Calculated properties

Calculations on RaMgSbH (P3m1) with r2SCAN yield a calculated smallest direct gap of 2.462 eV.
Calculations on C3H6N8 (P-1) (at p = 1 GPa) with HSEsol yield a calculated smallest direct gap of 5.251 eV.
With r²SCAN+D4, we obtain for SO3 (P21/c) (+6.75% shear strain between [001] and [010]) a calculated smallest direct gap of 6.223 eV.
With HSE06, we obtain for NbYPb2O6 (C2/m) a calculated smallest direct gap of 3.302 eV and a median energy of the optical transitions of 7.454 eV.
With HSE06, we obtain for GaSc2F9 (P-3m1) (uniaxial [0001] strain of -2.4%) a calculated smallest direct gap of 9.058 eV, an energy relative to the unstrained cell of 1.994 meV/atom and a uniaxial stress, positive in tension of -1.502 GPa.
With HSE06+D3, we obtain for C3Cl3N3 (C2/c) (at p = 2 GPa) a calculated smallest direct gap of 5.253 eV and a hole mass (harmonic mean over directions) of 1.751 m_e.
With r²SCAN+rVV10, we obtain for SnAsSe (Pnna) (cell parameters taken from GeAsSe) a calculated smallest direct gap of 1.524 eV.
Calculations on BaAu2HfS4 (I222) (on the lattice of BaAu2HfSe4) with PBEsol yield a calculated smallest direct gap of 1.684 eV.
Calculations on Bi2ZnBa2 (Ibam) (uniaxial [010] strain of +2.4%, laterally clamped) with PBEsol (remark: doubtful: the gap is so narrow that the bands may be crossed or inverted) yield a calculated smallest direct gap of 0.330 eV.
With HSE06+D3, we obtain for C4OS5 (Pc) (at p = 2 GPa) a calculated smallest direct gap of 2.311 eV and a hole mass (harmonic mean over directions) of 1.485 m_e.
With HSE06, we obtain for Cd5OSe4 (I-4m2) (cell parameters taken from Cd5OS4) a calculated smallest direct gap of 1.428 eV.
Calculations on GeBi2Te4 (R-3m) ((10-10) biaxial strain, ε = +1%) with DSH yield a calculated smallest direct gap of 0.965 eV. In the lab, unstrained GeBi2Te4 (R-3m) shows a band gap of 0.18 eV.
Calculations on ordered SnSe0.5Te0.5 (Cm) (uniaxial [100] strain of +0.5%) with B3LYP yield a calculated smallest direct gap of 1.609 eV.
With GW (G0W0 from HSE06), we obtain for Ta2O5 (C2/m) a calculated smallest direct gap of 5.770 eV. Experimentally, Ta2O5 (Amm2) has a band gap of 4.0 eV (powder, diffuse reflectance).
Calculations on AsNO (I212121) (cell parameters taken from PNO) with DD-r²SCANH yield a calculated smallest direct gap of 6.264 eV.
Calculations on Sn3TiS7Se (R3m) (uniaxial [0001] strain of +2%, laterally clamped) with B1WC yield a calculated smallest direct gap of 1.464 eV.